Simulation summary

YCl, sheet; DFT-PBE; unit-cell parameter a 3.740 angstrom; mean nearest-neighbor separation 2.781 angstrom; thickness d from the bottommost to the topmost atom 6.350 angstrom; mean Cl–neighbor distance (3 nearest neighbors) 2.781 angstrom
CdHgTe₂ (space group R3m, No. 160); DFT-PBEsol; unit-cell parameter a 4.603 angstrom; c-axis length 22.50 angstrom; ρ_calc 6.855 g/cm3; mean nearest-neighbor separation 2.815 angstrom; shortest interatomic distance 2.813 angstrom
MgO₃Sn₂ (space group P2₁/m, No. 11); DFT-PBE; unit-cell parameter a 6.449 angstrom; b 3.985 angstrom; c-axis length 8.885 angstrom; ρ_calc 4.516 g/cm3; mean nearest-neighbor separation 2.103 angstrom; ∠(a, c) of the conventional cell 94.01 degrees
SSeSn₂ (space group Pmn2₁, No. 31); DFT-PBE; unit-cell parameter a 4.104 angstrom; b 11.62 angstrom; c-axis length 4.527 angstrom; ρ_calc 5.358 g/cm3; mean nearest-neighbor separation 2.714 angstrom; shortest interatomic distance 2.640 angstrom
BiSbSe₃ (space group R3m, No. 160), Ge at the Sb position, 1-in-7 replacement; PBE+D3(BJ); unit-cell parameter a 4.056 angstrom; c-axis length 28.47 angstrom; mean dopant–neighbour distance over the 6 closest atoms 2.814 angstrom; relative change in mean atomic volume -1.142 %
Bi₂Tl (space group P6/mmm, No. 191); DFT-PBE; unit-cell parameter a 5.722 angstrom; c-axis length 3.464 angstrom; ρ_calc 10.52 g/cm3; mean nearest-neighbor separation 3.357 angstrom; shortest interatomic distance 3.304 angstrom [experimental value: a = 5.68, c = 3.37 Å (hexagonal AlB2-type, powder XRD)]
Hf2VC3 (space group P2/m), Sc substituting for Hf (site 2 of 3), 12.5% Sc; DFT-r2SCAN; unit-cell parameter a 5.491 angstrom; b 3.179 angstrom; c-axis length 7.775 angstrom; mean dopant–neighbour distance over the 6 closest atoms 2.344 angstrom; relative change in mean atomic volume -0.090 %
B₂Ta (space group Cmmm, No. 65); DFT-PBE; unit-cell parameter a 3.102 angstrom; b 5.366 angstrom; c-axis length 3.328 angstrom; ρ_calc 12.14 g/cm3; mean nearest-neighbor separation 2.006 angstrom; mean Ta–neighbor distance (12 nearest neighbors) 2.444 angstrom [experimental value: B2Ta (hexagonal, P6/mmm): density = 12.54 g/cm³ (theoretical density)]
CdMgO₃Zn (space group Cm, No. 8), La at the Mg position (site 1 of 2), 16.7% La-doped; DFT-PBEsol; unit-cell parameter a 12.32 angstrom; b 3.417 angstrom; c-axis length 8.051 angstrom; mean dopant–neighbour distance over the 4 closest atoms 2.274 angstrom; relative change in mean atomic volume 3.750 %
BaClSb (space group Cc, No. 9); DFT-PBE; unit-cell parameter a 9.811 angstrom; b 5.295 angstrom; c-axis length 10.04 angstrom; ρ_calc 4.282 g/cm3; mean nearest-neighbor separation 2.992 angstrom; ∠(a, c) of the conventional cell 118.8 degrees
C₃GeSi₃Sn (space group P3m1, No. 156), In at the Si position (next to 3 C), 1-in-12 replacement; DFT-PBEsol; unit-cell parameter a 3.389 angstrom; c-axis length 11.53 angstrom; mean dopant–neighbour distance over the 3 closest atoms 2.216 angstrom; relative change in mean atomic volume 2.511 %
O₆STe (space group R3̄, No. 148), Nb at the Te position, 1-in-4 replacement; DFT-PBEsol; unit-cell parameter a 4.685 angstrom; c-axis length 12.28 angstrom; mean dopant–neighbour distance over the 6 closest atoms 1.959 angstrom; relative change in mean atomic volume 2.143 %
LaLuTe₆, Se at the Te position (next to 1 La and 4 Lu) in a sheet, doped with 16.7% selenium, biaxially strained in-plane by +2.4%; DFT-PBEsol; unit-cell parameter a 4.410 angstrom; thickness d from the bottommost to the topmost atom 8.749 angstrom; mean dopant–neighbour distance over the 5 closest atoms 3.173 angstrom; areal strain based on area per atom 0.000 %
C₂Hf₃N₃Zr₂ (space group Cm, No. 8); DFT-PBE; unit-cell parameter a 10.80 angstrom; b 3.258 angstrom; c-axis length 7.991 angstrom
GeRu₄Si₃ (space group R3, No. 146), Co at the Ru position (next to 1 Ge, 6 Ru and 6 Si), 1-in-16 replacement; DFT-PBE; unit-cell parameter a 6.700 angstrom; c-axis length 8.325 angstrom; mean dopant–neighbour distance over the 13 closest atoms 2.690 angstrom; relative change in mean atomic volume -0.847 %
N₂TaW (space group Pmm2, No. 25); DFT-r2SCAN; unit-cell parameter a 2.881 angstrom; b 8.700 angstrom; c-axis length 5.010 angstrom
fcc Co; DFT-PBEsol; unit-cell parameter a 3.464 angstrom; ρ_calc 9.415 g/cm3; mean nearest-neighbor separation 2.450 angstrom; shortest interatomic distance 2.450 angstrom [experimental value: a = 3.561 Å (cubic), density = 8.8 g/cm³ (fcc, 298 K)]
GeSi₂Sn (space group P3m1, No. 156); DFT-PBEsol; unit-cell parameter a 4.062 angstrom; c-axis length 6.731 angstrom; ρ_calc 4.273 g/cm3; mean nearest-neighbor separation 2.457 angstrom; shortest distance between non-H atoms 2.414 angstrom
GePd₂Si (space group P2₁/m, No. 11); DFT-PBEsol; unit-cell parameter a 5.666 angstrom; b 3.474 angstrom; c-axis length 6.175 angstrom; ρ_calc 8.568 g/cm3; mean nearest-neighbor separation 2.451 angstrom; ∠(a, c) of the conventional cell 90.09 degrees
Ti2CuAl (space group Cmmm), Zr substituting for Ti, 25% Zr; DFT-PBEsol; unit-cell parameter a 5.398 angstrom; b 7.811 angstrom; c-axis length 2.936 angstrom; mean dopant–neighbour distance over the 12 closest atoms 2.800 angstrom; relative change in mean atomic volume 5.179 %
SiGe (space group P-3m1), Al substituting for Si (next to 4 Si), 1 in 16; DFT-r2SCAN; unit-cell parameter a 3.912 angstrom; c-axis length 12.98 angstrom; mean dopant–neighbour distance over the 4 closest atoms 2.433 angstrom; relative change in mean atomic volume 0.744 %
AlAsGa₂Sb₂ (space group P3m1, No. 156); DFT-PBEsol; unit-cell parameter a 4.243 angstrom; c-axis length 10.34 angstrom
HgMgSeTe (space group R3m, No. 160); DFT-r2SCAN; unit-cell parameter a 4.449 angstrom; c-axis length 21.68 angstrom
GeSi₃Ti₄ (space group Fmmm, No. 69), Al at the Ge position, 1-in-4 replacement; DFT-r2SCAN; unit-cell parameter a 7.370 angstrom; b 7.648 angstrom; c-axis length 8.386 angstrom; mean dopant–neighbour distance over the 12 closest atoms 2.742 angstrom; relative change in mean atomic volume -0.227 %
beta-HgS (space group F4̄3m, No. 216); DFT-PBEsol; unit-cell parameter a 5.884 angstrom [experimental value: a = 5.85 Å (cF8)]
Ti2Pt2GeSi (space group R3m); DFT-PBEsol; unit-cell parameter a 4.155 angstrom; c-axis length 20.38 angstrom
PbSnTe₃ (space group R3m, No. 160); DFT-PBE; unit-cell parameter a 4.345 angstrom; c-axis length 30.73 angstrom; ρ_calc 7.028 g/cm3; mean nearest-neighbor separation 3.052 angstrom; shortest interatomic distance 3.022 angstrom
S₂W, P at the S position in a sheet, 1-in-24 replacement; DFT-PBE; unit-cell parameter a 3.191 angstrom; thickness d from the bottommost to the topmost atom 3.216 angstrom; mean dopant–neighbour distance over the 3 closest atoms 2.455 angstrom; areal strain based on area per atom 0.308 %
Co3NiCu2 (space group C2/m); DFT-PBE; unit-cell parameter a 4.364 angstrom; b 7.539 angstrom; c-axis length 4.330 angstrom; ρ_calc 8.939 g/cm3; mean nearest-neighbor separation 2.482 angstrom; ∠(a, c) of the conventional cell 109.0 degrees
Ti2Fe4InAs (space group R-3m); DFT-PBE; unit-cell parameter a 4.183 angstrom; c-axis length 20.47 angstrom
AsGa₂In₂Sb₃ (space group P1, No. 1); DFT-r2SCAN; unit-cell parameter a 4.393 angstrom; b 7.644 angstrom; c-axis length 7.658 angstrom
Se₆Sn₂Ti (space group P3̄m1, No. 164), Sb at the Sn position, 1-in-8 replacement; PBE+D3(BJ); unit-cell parameter a 3.743 angstrom; c-axis length 17.95 angstrom; mean dopant–neighbour distance over the 6 closest atoms 2.741 angstrom; relative change in mean atomic volume -0.072 %